Simulation summary

r²SCAN run on Nb3SiO6F6(111) slab (Im-3m) finished: surface energy = 0.7 J/m²
r²SCAN run on MgMnV(BO3)2 (P2/m) finished: theoretical least direct gap = 2.17 eV
r²SCAN run on BaRh2B2 (I4/mmm) finished: density = 6.93 g/cm³, energy above competing phases = -44 meV/atom, cohesive energy = 5.64 eV/atom, states at Fermi level = 0.22 per eV per atom
r²SCAN run on TiTaPt4Zn2 (P4/mmm) finished: volume = 15 Å³ per atom
GGA-PBEsol run on InBi (P-6m2), (10-10) surface finished: surface energy = 0.4 J/m²
r²SCAN run on Ca2TiO4(211) slab (Fd-3m) finished: surface energy = 1.0 J/m²
r²SCAN+rVV10 run on AuAt (F-43m) finished: formation energy = 0.2 eV per atom
r²SCAN+D4 run on AuSbTe4(0001) slab (P-3m1) finished: work function = 4.8 eV
r²SCAN run on PbLaBi3Si3O13 (P6_3) finished: volume = 14 Å³ per atom
r²SCAN run on MnIn(100) slab (P4/mmm) finished: surface energy = 1.0 J/m²
r²SCAN run on BeHfSiO5 (P1) finished: net magnetic moment = 0.0 μB per atom
HSE06, without spin-orbit coupling run on ZnBeO2 (P41212), wavelength: 193, thickness: 1200, diameter: 40, bias: 3, gap: HSE06, bands: semilocal finished: theoretical band gap in the photodiode = 4.62 eV
r²SCAN run on NaAl4W3Re4O27 (Pmc21) finished: energy above competing phases = 44 meV/atom, cohesive energy = 6.06 eV/atom, states at Fermi level = 0.09 per eV per atom
r²SCAN+rVV10 run on PbS3(102) slab (P2_1/m) finished: surface energy = 0.2 J/m²
r²SCAN+U run on Mn4Al3As3TeSe3 (Pmn2_1) finished: net magnetic moment = 0.0 μB per atom
r²SCAN run on CoCuAl3 (C2/m) finished: density = 4.85 g/cm³, energy above competing phases = 13 meV/atom, cohesive energy = 4.24 eV/atom, states at Fermi level = 0.24 per eV per atom
HSE run on NaZnInWN4 (Pc) finished: volume = 14 Å³ per atom
phonons alone in r²SCAN, at 300 K run on Ni2Zn2Ga (P-3m1), spin-orbit: if heavy finished: phonon-limited resistivity at 300 K = 10.78 μΩ cm, mean free path of electrons at 300 K in r2SCAN, with any correction for spin-orbit coupling = 7.6 nm
r²SCAN+rVV10 run on HgSeS (P2_13) finished: density = 7.30 g/cm³, energy above competing phases = 127 meV/atom, cohesive energy = 2.22 eV/atom
r²SCAN run on TiWNi6 (P-6m2) finished: density = 10.54 g/cm³, energy above competing phases = 23 meV/atom, cohesive energy = 5.32 eV/atom, states at Fermi level = 0.40 per eV per atom
GGA-PBEsol run on MgTi6In (Fm-3m) finished: volume = 17 Å³ per atom
DFT-LDA run on SiO2 (R-3c), compare: structure finished: volume in LDA = 11.49 Å³ per atom, formation energy in LDA = -3.098 eV per atom [experimental value: SiO2 (P3121): volume = 12.62 Å³/atom (diffraction); SiO2 (quartz, P3121): formation enthalpy = -209.9 kcal/mol (298 K)]
r²SCANh run on MgAl2GeAs4 (I-4) finished: theoretical band gap = 1.4 eV
strained cells' stresses (r²SCAN) run on AgCuSiTe3 (Cc), temperature: 600, bands: hse06, carriers: electrons, doping: 19 finished: longitudinal modulus, as AMSET was given it = 78 GPa
r²SCAN+rVV10 run on Na8(NO3)6(O2) (R-3) finished: net magnetic moment = 0.0 μB per atom
r²SCAN+rVV10 run on Cu4Mn13Al11Te32 (P-4) (remark: the magnetic order is undecided) finished: net magnetic moment = 0.2 μB per atom
HSE run on Li2CoFeO4 (R-3m), wavelength: 193 finished: refractive index at 193 nm on HSE06's bands = 2.12, birefringence at 193 nm on HSE06's bands = 0.009
Meep, on r²SCAN+U with the gap of HSE06 run on brannerite-type CdV2O6 (C2/m) finished: wire-grid extinction ratio at 193 nm = 43.5 dB, wire-grid transmittance at 193 nm = 29 %
Boltzmann equation in r²SCAN run on Ce2O2Se (P-3m1), temperature: 300 finished: mean width of the phonons, as a share of their frequency, at 300 K by the Boltzmann equation in r2SCAN = 2.10 %, share of the lattice thermal conductivity that is tunnelling between modes at 300 K by the Boltzmann equation in r2SCAN = 1.67 %
Meep, on r²SCAN+U with the gap of HSE06 run on Cu4Co3AlO8 (R-3m), gap: HSE06, wavelength: 248, period: 100, width: 28, height: 150 finished: wire-grid extinction ratio at 248 nm = 53.4 dB, wire-grid transmittance at 248 nm = 47 %
r²SCAN+U run on KPb2MgZnV3O12 (I4_1/a) finished: shear modulus = 45 GPa, Young's modulus = 118 GPa
r²SCAN run on Pd2PtCd2In (Pmc2_1) finished: width of the hyperbolic range of photon energy = 0.00 eV, chroma C* = 11, lightness L* = 77, redness a* = 7, yellowness b* = 8, least plasma energy over polarisations = 5.72 eV